First-principles data

titanite-type CaGe2O5 (C2/c) by SevenNet-0 (machine-learned potential) => volume per atom 11.9 Å³ per atom; vs expt.: CaGe2O5 (P1): volume 11.28 Å³/atom (diffraction)
AsCl₆K₂Tl (R3), (112̄0) biaxial strain, ε = -0.8% by optB88-vdW => volume per atom 31.1 Å³ per atom
GaLaPtZn₂ (I4mm) by rVV10 => volume per atom 20.5 Å³ per atom
Al₂CuGaGe₂Sc₃ (Amm2) by r²SCAN => volume per atom 17.1 Å³ per atom
Mg3CdS4 (P-43m), -1.5% uniaxial strain along [001] by r²SCAN => volume per atom 23.2 Å³ per atom
BInSb₂ (P4̄m2), uniaxial strain ∥ [001]: +1.6% by TM => volume per atom 25.2 Å³ per atom
ordered Si₀.₅Ge₀.₂₅Sn₀.₂₅ (Cm) by PET-OMAD-S (machine-learned potential) => volume per atom 19.1 Å³ per atom
AlAs₂Ga₅Sb₄ (P3m1) by MACE-MPA-0 (machine-learned potential) => volume per atom 27.8 Å³ per atom
ZnO (zinc monoxide) (R3m) by PET-OMAD-S (machine-learned potential) => volume per atom 11.8 Å³ per atom; vs expt.: ZnO (P63mc): volume 11.90 Å³/atom (293 K, diffraction)
NiAs-type PtSn (P63/mmc) by HSE06 => volume per atom 20.1 Å³ per atom; vs expt.: volume 19.81 Å³/atom (diffraction)
CuGaHg₂S₄ (I4̄2m) by PBEsol => volume per atom 21.6 Å³ per atom
Au₂NiSn₂ (P6̄m2) by r2SCAN-L => volume per atom 19.7 Å³ per atom
F₆FeIn (R3̄) by HSE06 (remark: not the ground state) => volume per atom 14.9 Å³ per atom
ordered Mg₀.₅Cd₀.₅S (R3m), (0001) biaxial strain, ε = -1.5% by LDA => volume per atom 22.6 Å³ per atom
CrMoTa₄Ti₄ (P1̄) by HSE06 => volume per atom 16.7 Å³ per atom
BSe (boron monoselenide) (R3̄m), (0001) biaxial strain, ε = +2% by rev-vdW-DF2 (remark: doubtful: two programs disagree under rev-vdW-DF2) => volume per atom 16.9 Å³ per atom